Q: What does PET-OMat-S (machine-learned potential) give for the Lu-Ru-Ni compound Lu2RuNi3 in R-3m, #166 (-3.6% biaxial strain in the (10-10) plane)?
A: The elastic strain energy is 30.50 meV atom⁻¹ and the mean in-plane stress σ∥ (positive = tensile) is -9.308 GPa.

Task: estimate the HSE06 result for the Au-Ag-In compound AuAg2In in Pmmm, #47 (remark: doubtful: it includes the strain energy of another functional's geometry).
Answer: formation energy -0.12 eV atom⁻¹

Task: estimate the SG4 result for the Pd-Pt-Al compound Pd2PtAl in P4/mmm, #123.
Answer: lowest zone-center optical phonon frequency (negative if imaginary) 107.5 cm^-1

Q: What does PET-OMat-S+D3(BJ) (machine-learned potential) give for ordered In0.75Al0.25As in R3m, #160 (+2.4% uniaxial strain along [11-20]) (remark: without LO-TO splitting)?
A: The highest Γ-point phonon frequency is 350 cm^-1.

Measurements on Mg0.2Zn0.8O (alloy, Fm-3m) find a smallest direct gap of 4.73 eV (film, abstract says band gap).
Task: estimate the HSE06 result for ordered Mg0.2Zn0.8O in I4/m, #87.
Answer: computed minimum direct band gap 4.276 eV and hole effective mass (harmonic mean over directions) 0.894 m0

Q: What does HSE06 give for CdCu2HfSe2Te2 in Fmm2, #42?
A: The computed minimum direct band gap is 1.693 eV.

Q: What does PET-MAD-S 1.6 (machine-learned potential) give for the yttrium rhodium nickel boride YRh2NiB in P4/mmm, #123 (+1% uniaxial strain along [100])?
A: The lowest zone-center optical phonon frequency (negative if imaginary) is 67.18 cm^-1.

Q: What does LDA give for CHf2N2Nb2 in Imm2, #44?
A: The formation energy is -1.47 eV atom⁻¹.